Simulation summary

tetragonal Co6Zn2BN (P4/mmm) by MACE-MPA-0 (machine-learned potential) → lowest optical-branch frequency at the BZ center (negative for an imaginary mode) 96.39 1/cm
orthorhombic ordered Sn0.5Ge0.5O2 (Cmmm) by RPBE → average volume per atom 11.4 Å^3/atom
Mg4SnSiO8 (F-43m) by SevenNet-0 (machine-learned potential) → heat of formation -2.50 eV/atom
PbCdTe2 (P3m1), at 1 GPa by LDA → directional harmonic mean hole mass ⟨1/mh*⟩⁻¹ 0.382 m_0
tetragonal Rb2FCl (P4/mmm) by LDA → average electron effective mass 0.44 m_0
1T-platinum ditelluride by rev-vdW-DF2 → lowest optical-branch frequency at the BZ center (negative for an imaginary mode) 100.1 1/cm
orthorhombic TaTi7Si8 (Pmmm) by PET-OMAD-S (machine-learned potential) → lowest optical-branch frequency at the BZ center (negative for an imaginary mode) -29.95 1/cm
rhombohedral TiCoPd3Si10 (R3m) by AM05 → theoretical E_gap 0.00 eV
orthorhombic Fe2Co3Ni3 (Pmmm), +2.4% uniaxial strain along [100] by LDA → net magnetic moment μ 1.46 Bohr magnetons per atom
tetragonal LuSi2NbO8 (I-4m2) by PBE → average volume per atom 11.1 Å^3/atom
orthorhombic Sr2ZnBi2 (Ibam), +2.4% uniaxial strain along [001], other dimensions held by PBE+D3 → energy difference ΔE with respect to the unstrained lattice 3.320 meV per atom, stress along the uniaxial loading direction (positive for tension) 1.245 GPa
HfTi3Si8 (C222) by PBE → electronic DOS in a window of about ±0.4 eV centered on the Fermi energy 0.332 states/eV per atom
rhombohedral NiTiCl6 (R3), -3% biaxial strain in the (0001) plane by rev-vdW-DF2 → maximum atom-resolved spin moment 1.374 μ_B, energy difference ΔE with respect to the unstrained lattice 10.31 meV per atom, average of the two in-plane principal stresses (tension taken as positive) -2.289 GPa
tetragonal BaSrTi2O6 (BST50) (P4/mmm), +2.25% shear strain between [110] and [001] by rigid-ion Morse (force field) → energy difference ΔE with respect to the unstrained lattice 2.489 meV per atom, shear component of the stress tensor 2.847 GPa
TaWMo2P4 (P-6m2) by WC → heat of formation -0.08 eV/atom
hexagonal Co2RuNi (P-6m2) by PBE (remark: not the ground state) → ρ 9.798 g/cc, average distance from each atom to its closest neighbor 2.509 Å, a 2.582 Å, lattice constant c 8.151 Å, mean distance d_avg of the 12 nearest atoms from the Ru site 2.569 Å
cubic AgI (silver iodide) (F-43m), +3% biaxial strain in the (001) plane by r2SCAN → average volume per atom 35.8 Å^3/atom [expt.: unstrained AgI (F-43m): volume = 34.31 Å³/atom (diffraction)]
L10 PdFe, spins ferromagnetic by PBEsol → average volume per atom 13.2 Å^3/atom
rock-salt SnSe (Fm-3m), -2% biaxial strain in the (001) plane by r2SCAN → average volume per atom 26.1 Å^3/atom [expt.: unstrained SnSe (Fm-3m): volume = 27.27 Å³/atom (diffraction)]
rhombohedral ordered Ge0.25Si0.75 (R3m), at 4 GPa by PBE → theoretical E_gap 0.48 eV
tetragonal TaSbSe5 (I4mm) by MACE-MPA-0 (machine-learned potential) → lowest optical-branch frequency at the BZ center (negative for an imaginary mode) -39.68 1/cm
hexagonal Mo3ReS8 (P-6m2) by PBE+D3(BJ) → a 3.147 Å, lattice constant c 24.02 Å, ρ 5.888 g/cc, average distance from each atom to its closest neighbor 2.398 Å, distance from sulfur to the closest atom in its first coordination shell 2.395 Å, maximum distance from S to its first-shell neighbors 2.401 Å
orthorhombic Ca5Ga2As6 (Pbam) by MACE-MPA-0 (machine-learned potential) → heat of formation -0.95 eV/atom
tetragonal Pb2SnTiO6 (P4/mmm), at 9 GPa by PET-MAD-S 1.6 (machine-learned potential) → average volume per atom 12.3 Å^3/atom